Calculations on trigonal YAlO3 (yttrium aluminum oxide) [P3m1] with GAM yield a V/N of 13.2 Å^3/atom. As measured, YAlO3 (P63/mmc) has a volume of 12.34 Å³/atom (diffraction).
Calculations on trigonal Ba2Zn2O2SeTe [P3m1] with r2SCAN+D3(BJ) yield a calculated bandgap energy of 1.51 eV.
With HSE06+D3, we obtain for cubic SiH4 [I-43m] (remark: doubtful: two programs disagree under rev-vdW-DF2) a V/N of 14.1 Å^3/atom.
Calculations on orthorhombic Ga3AlPAs3 [Pmm2] with r2SCAN+D4 yield a low-frequency dielectric constant of 12.0.
Calculations on cubic Cs2MgPbCl6 (cesium magnesium lead chloride) [Fm-3m] with DFT (r2SCAN) yield a harmonic mean of the directional hole effective masses of 1.531 m_0.
With DFT (r2SCAN), we obtain for monoclinic ordered Sn0.125Si0.375Ge0.5 [Pm] an enthalpy of formation of 0.06 eV per atom.
Calculations on hexagonal RbAlSi (rubidium aluminum silicide) [P63/mmc] with DFT-PBEsol (remark: doubtful: the gap is so narrow that the bands may be inverted) yield a harmonic mean of the directional hole effective masses of 0.225 m_0.
With optB86b-vdW, we obtain for tetragonal Ta2NbC2Si [I4mm] (remark: doubtful: it includes the strain energy of another functional's geometry) an enthalpy of formation of -0.34 eV per atom.
Calculations on trigonal Ga4NP2Sb [P3m1] with PET-OMat-S (machine-learned potential) (remark: without LO-TO splitting) yield a highest phonon wavenumber at q = 0 (without LO–TO splitting) of 545 cm-1.
With DFT (r2SCAN), we obtain for orthorhombic NaLiBeS2 (sodium lithium beryllium sulfide) [Ima2] a low-frequency dielectric constant of 15.0.
Calculations on face-centered cubic Ir (+0.8% axial strain in the [110] direction) with GFN1-xTB (tight binding) yield an E_strained − E_unstrained of 1.091 meV/atom and a σ_uniaxial (tensile > 0) of 2.214 GPa.
Calculations on tetragonal intermetallic LaIrGa3 [I4mm] with MACE-MPA-0 (machine-learned potential) (remark: without LO-TO splitting) yield a highest phonon wavenumber at q = 0 (without LO–TO splitting) of 218 cm-1.
Calculations on hexagonal Ba3As2Bi [P-62m] with DFT (r2SCAN) yield an average electron effective mass of 0.31 m_0.
With DFT (r2SCAN), we obtain for NbSi5C4Ge2 [P3m1] a lowest zone-centre optic mode frequency (negative when imaginary) of 27.85 cm-1.
Calculations on orthorhombic intermetallic ZrNb2Mn [Immm] with DFT (r2SCAN) yield a V/N of 17.1 Å^3/atom.
Calculations on trigonal TaNb3TiN5 (tantalum niobium titanium nitride) [P3m1] with DFT-PBEsol yield a V/N of 10.4 Å^3/atom.
Calculations on normal spinel MgAl2O4 (-1% axial strain in the [110] direction) with DFT-PBEsol yield a calculated bandgap energy of 5.21 eV.
Calculations on orthorhombic CuCrO2 (copper chromium oxide) [Cmcm] with hybrid DFT (HSE06) (remark: doubtful) yield a calculated bandgap energy of 3.29 eV. Experimentally, CuCrO2 (R-3m) has a band gap of 3.2 eV.
Calculations on cubic intermetallic MgZrRu4 [F-43m] ((001) plane strained biaxially by +1%) with PET-OMAD-S (machine-learned potential) yield a V/N of 15.8 Å^3/atom.
Calculations on ZnCd3Te3Se [R3m] with DFT-PBEsol yield a lowest zone-centre optic mode frequency (negative when imaginary) of 35.22 cm-1.
With SevenNet-0 (machine-learned potential), we obtain for tetragonal BaIrGe (barium iridium germanide) [P4/nmm] ((001) biaxial strain, ε∥ = +3%, ε⊥ = 0) an E_strained − E_unstrained of 6.118 meV/atom and a mean in-plane stress (negative in compression) of 1.162 GPa.
With DFT (r2SCAN), we obtain for monoclinic Ca4P2IBr [P2/m] a density ρ of 3.124 g cm⁻³, a nearest-neighbor distance averaged over all atoms of 2.949 angstrom, a cell length a of 7.384 angstrom, a b of 4.266 angstrom, a unit cell dimension c of 7.649 angstrom and a conventional-cell β of 108.8 degrees.
Calculations on tetragonal intermetallic MoPt3Cu2 [P4/mmm] with hybrid DFT (HSE06) yield a V/N of 14.0 Å^3/atom.
With DFT (r2SCAN), we obtain for tetragonal MgZnGe2P4 [I-4] a density ρ of 3.549 g cm⁻³, a nearest-neighbor distance averaged over all atoms of 2.360 angstrom, a cell length a of 5.586 angstrom, a unit cell dimension c of 10.76 angstrom and an average distance from the Zn site to its 4 nearest neighbors of 2.394 angstrom.